Simulation summary

Q: What does PBE+D3(BJ) give for In$_{4}$Se$_{3}$S [P3m1] (remark: without LO-TO splitting)?
A: The highest Γ-point phonon frequency is 258 cm-1.

Q: What does DFT (PBE) give for MoPtSe$_{4}$ [P2/m]?
A: The calculated bandgap energy is 0.00 eV.

Q: What does PW91 give for CsRbCd$_{2}$F$_{6}$ [Fm$\bar{3}$m]?
A: The average volume per atom is 18.5 Å^3/atom.

Q: What does PBE0 give for Zn7S4Se3 [R3m] (R3m order with 29% unlike pairs)?
A: The calculated smallest direct gap is 3.243 eV.

Q: What does DFT-LDA give for SiGe5N8 [Pm]?
A: The calculated bandgap energy is 3.11 eV.

Q: What does HSE06@PBE give for Ge$_{2}$Si [P3m1] (+0.75% uniaxial strain along [11-20])?
A: The calculated smallest direct gap is 1.048 eV.

Task: estimate the PW91 result for rhombohedral perovskite BiAlO$_{3}$ (+2.4% uniaxial strain along [0001], other dimensions held).
Answer: calculated bandgap energy 2.98 eV

Task: estimate the DFT (PBEsol) result for InGaAl2N4 [P-42m, #111] (uniaxially strained by -0.8% along [001]).
Answer: electron effective mass 0.21 m_0

Task: estimate the HSE06@PBE result for beta-silicon nitride (+1% biaxial strain in the (0001) plane).
Answer: calculated bandgap energy 5.86 eV
In experiments on unstrained Si3N4 (amorphous), the band gap is 5.0 eV (stoichiometric).

Task: estimate the MACE-MPA-0 (machine-learned potential) result for HgBiO$_{2}$ [R$\bar{3}$m] (remark: doubtful: it includes the strain energy of another functional's geometry).
Answer: heat of formation -0.77 eV/atom

Q: What does DFT-LDA give for Zn2AsBr [R3m] (+2.25% uniaxial strain along [11-20], other dimensions held)?
A: The E(ε) − E(0) is 3.311 meV atom⁻¹ and the uniaxial stress (+ tensile, − compressive) is 2.029 GPa.

Q: What does SevenNet-0+D3(BJ) (machine-learned potential) give for rhombohedral antimony triselenide?
A: The Hill-averaged shear modulus G$_{H}$ is 13.87 GPa, the Young's modulus (Voigt–Reuss–Hill average) is 37.62 GPa, the elastic stiffness coefficient c$_{11}$ is 62.10 GPa, the elastic stiffness coefficient c$_{12}$ is 31.40 GPa, the elastic stiffness coefficient c$_{13}$ is 34.50 GPa and the elastic stiffness coefficient c$_{33}$ is 67.41 GPa.

Task: estimate the r2SCAN meta-GGA result for HfTi3Si2Ge2 [Pm].
Answer: N(E) within ~0.2 eV of E$_{F}$ 0.258 states/eV per atom

Task: estimate the rigid-ion Morse (force field) result for fluorite-type stannic oxide.
Answer: bulk modulus B 233 GPa
Measurements on SnO2 (P42/mnm) find a bulk modulus of 212.3 GPa (single crystal, 298 K, ultrasonic pulse superposition).

Q: What does r2SCAN meta-GGA give for tungsten triselenide [Pm$\bar{3}$m]?
A: The N(E) within ~0.2 eV of E$_{F}$ is 0.669 states/eV per atom and the average Fermi velocity is 5.922 10⁵ m/s.

Q: What does DFT (PBEsol) give for cubic perovskite YAlO3 [Pm-3m]?
A: The calculated smallest direct gap is 3.396 eV.

Task: estimate the DFT (PBEsol) result for NiAs-type niobium monosulfide [P6$_{3}$/mmc] (+3% biaxial strain in the (0001) plane, other dimensions held) (remark: without LO-TO splitting).
Answer: highest Γ-point phonon frequency 362 cm-1

Q: What does DFT (PBE) give for a sheet of GeBi2Te4 (-1.6% uniaxial strain in its plane, at right angles to a shortest lattice vector)?
A: The EA is 4.16 eV.

Task: estimate the r2SCAN meta-GGA result for VW [Cmmm].
Answer: frequency of the lowest Γ-point optical mode (negative values denote imaginary frequencies) 221.3 cm-1

Q: What does SevenNet-l3i5 (machine-learned potential) give for Zr$_{2}$TiVC$_{4}$ [Pmmm]?
A: The Hill-averaged shear modulus G$_{H}$ is 163.7 GPa and the Young's modulus (Voigt–Reuss–Hill average) is 397.1 GPa.

Task: estimate the SevenNet-l3i5 (machine-learned potential) result for KCu$_{3}$O$_{2}$ [R$\bar{3}$m].
Answer: heat of formation -0.64 eV/atom

Q: What does DFT (PBEsol) give for Cs$_{2}$CuLaCl$_{6}$ [Fm$\bar{3}$m] (at 2 GPa)?
A: The calculated smallest direct gap is 2.516 eV.

Q: What does PBE+D3(BJ) give for Al$_{4}$Se$_{3}$S [P3m1]?
A: The electron effective mass is 0.48 m_0.

Task: estimate the DFT (PBE) result for Cs$_{2}$Pb$_{2}$Br$_{3}$I$_{3}$ [Pmm2] (on the lattice of Cs2Pb2Cl3I3).
Answer: electron effective mass 0.20 m_0

Task: estimate the DFT-LDA result for In$_{3}$P$_{2}$As [P6$_{3}$mc].
Answer: average volume per atom 25.7 Å^3/atom

Task: estimate the DFT (PBEsol) result for HfTi$_{7}$Si$_{7}$Ge [Pm] (+3% biaxial strain in the (001) plane).
Answer: N(E) within ~0.4 eV of E$_{F}$ 0.429 states/eV per atom, E(ε) − E(0) 25.00 meV atom⁻¹ and ⟨σ$_{∥}$⟩ (tension positive) 8.528 GPa

Q: What does r2SCAN meta-GGA give for B19 TiPt (remark: doubtful: it includes the strain energy of another functional's geometry)?
A: The heat of formation is -1.00 eV/atom.

Q: What does rVV10 give for WMo$_{2}$VSe$_{8}$ [P$\bar{6}$m2] (+1.5% biaxial strain in the (0001) plane, other dimensions held)?
A: The magnetization M is 0.07 μ_B/atom.

Task: estimate the SCAN result for RbAu$_{4}$In$_{6}$ [P$\bar{6}$m2].
Answer: N(E) within ~0.4 eV of E$_{F}$ 0.311 states/eV per atom

Q: What does DFT (PBEsol) give for TaCu [C2/m] (-1.5% uniaxial strain along [100]) (remark: doubtful)?
A: The lattice parameter c is 6.676 Å, the shortest bond length from Ta to its first coordination sphere is 2.502 Å and the d$_{max}$ from Ta to its first coordination shell is 3.101 Å.

Q: What does optB88-vdW give for MgY$_{2}$O$_{4}$ [I4/mmm] (at 8 GPa)?
A: The calculated bandgap energy is 3.14 eV.

Task: estimate the PBE+D3(BJ) result for Cd$_{3}$SeTe$_{2}$ [P3m1].
Answer: average volume per atom 32.6 Å^3/atom